We ran DFT-HSE06 on interstitial H in Tb3CuSnS7 (P63) (remark: 4f levels left out) and found that its (+1/-1) CTL above the VBM is 1.90 eV and its (+1/-1) CTL below the CBM is 0.66 eV.
When a (10-1)-oriented Bi6O12Ru surface (P-1) (Bi-terminated, with O and BiO beneath) is calculated with DFT-r2SCAN, the magnetic moment within the atomic spheres of the uppermost Ru atoms is 1.11 μ_B.
When a neutral missing platinum atom in H5K3Pt (P4/mbm) (Pt-rich) is calculated with DFT-r2SCAN, the E_f is 3.12 eV.
We ran DFT-r2SCAN on the (100) surface of LaMgRh (Pnma) (ending in Mg over La) and found that its outward relaxation of surface Mg atoms relative to the slab center is 0.08 Å.
We ran DFT-r2SCAN on a (001)-oriented NRh2Zr6 surface (C2/m) (Zr-terminated, with Rh beneath) and found that its outward relaxation of surface Zr atoms relative to the slab center is -0.26 Å.
We ran r²SCAN+U on the (11-2) surface of SrCoF5 (C2/c) (ending in F over F, F and Sr) and found that its magnetic moment within the atomic spheres of the uppermost Co atoms is 3.08 μ_B.
We ran DFT-HSE06 on a (0001)-oriented As2HgK4 surface (R-3m) (K-terminated, with As beneath, from the bulk band edges) and found that its IP is 2.78 eV.
We ran DFT-HSE06 on a (10-10)-oriented tysonite lanthanum trifluoride surface (P-3c1) (F-terminated, with LaF, F and F beneath, from the bulk band edges) and found that its IP is 9.13 eV. In experiments on LaF3 (P-3c1), the ionisation energy is 11.7 eV (film, ultraviolet photoemission threshold).